R-Nb2O5 (space group C2/m); r2SCAN meta-GGA; lattice constant a: 12.89 Å; lattice constant b: 3.824 Å; lattice constant c: 3.982 Å; density: 4.496 g/cm³; mean distance to the nearest neighbour: 1.855 Å; β of the conventional cell: 90.71 ° [expt.: Nb2O5 (phase not stated): density 4.5 g/cm³]
Co2Yb (space group Fd-3m, cubic), under biaxial strain of +3% in the (001) plane; r2SCAN meta-GGA (remark: without LO-TO splitting); top optical phonon: 256 cm⁻¹
1T-platinum disulfide; optB88-vdW (remark: without LO-TO splitting); top optical phonon: 330 cm⁻¹ [expt.: PtS2 (P-3m1): highest zone-centre phonon 343 cm⁻¹ (film, Raman)]
YLaMg (space group I4mm, tetragonal); DFT (PBEsol) (remark: without LO-TO splitting); top optical phonon: 219 cm⁻¹
ordered La2Se1.5S1.5 (space group Pmc21, orthorhombic); DFT (PBEsol); longitudinal speed of sound in a polycrystal: 4.452 km/s; transverse speed of sound in a polycrystal: 2.393 km/s; elastic Debye temperature: 269.9 K
ordered Ti2Mo0.5W0.5C2 (space group Pm, monoclinic), under biaxial strain of +0.75% in the (001) plane; optB86b-vdW; density of states within about 0.2 eV of the Fermi level: 0.406 states/eV per atom
Ga2PdY3 (space group P4/mmm, tetragonal); DFT (PBEsol); bulk modulus: 79 GPa
Cu2PS4 (space group I-42m, tetragonal); r2SCAN meta-GGA; energy of formation: -0.35 eV per atom
Sc3GaN4 (space group Cmmm), on the lattice of Sc3InN4; HSE06 hybrid DFT; theoretical band gap: 1.67 eV
Cs2HfF6 (space group P-3m1); DFT (PBEsol) (remark: without LO-TO splitting); top optical phonon: 572 cm⁻¹
HgMg2SSe2 (space group P3m1); HSE06 hybrid DFT; volume: 26.1 Å³ per atom
ordered Na0.25Li0.75Cl0.75Br0.25 (space group Pm-3m, cubic); BEEF-vdW (remark: doubtful); hole mass (harmonic mean over directions): 1.218 m_e
AlSc3O (space group Cmmm, orthorhombic); DFT (PBEsol); resistivity at 300 K: 39.8 μΩ cm
Cu2SbPS8 (space group C2, monoclinic); rVV10; lowest optical phonon at the zone centre (negative if imaginary): 51.50 cm⁻¹
CsNbS2 (space group P-6m2); HSE03; theoretical band gap: 0.42 eV
Zn3BeTe4 (space group I-42m, tetragonal), under biaxial strain of -2% in the (001) plane; r2SCAN meta-GGA; volume: 26.4 Å³ per atom
Ga2Zn2Pt2Ag (space group R-3m, rhombohedral); HSE06 hybrid DFT; theoretical band gap: 0.00 eV
AuAg2RbS2 (space group C2/m, monoclinic), under biaxial strain of -0.8% in the (010) plane; DD-RSH-CAM+SOC; theoretical band gap: 3.19 eV
NbHf3C4 (space group Pmmm, orthorhombic); DFT (PBEsol); volume: 11.9 Å³ per atom
AgPt (space group P4/nmm); DFT (PBEsol); resistivity at 300 K: 10.6 μΩ cm
LuSrBaAsO6 (space group F-43m, cubic); DFT (PBEsol); static permittivity: 25.1
ordered Cd0.75Hg0.25BiAs (space group P3m1, trigonal); HSE06 hybrid DFT; theoretical band gap: 0.00 eV
MgCdHg2Te4 (space group I-42m); r2SCAN meta-GGA; volume: 35.0 Å³ per atom
ordered Ag2ZrSe1.5S1.5 (space group Cm, monoclinic); PBEsol0+SOC; volume: 22.1 Å³ per atom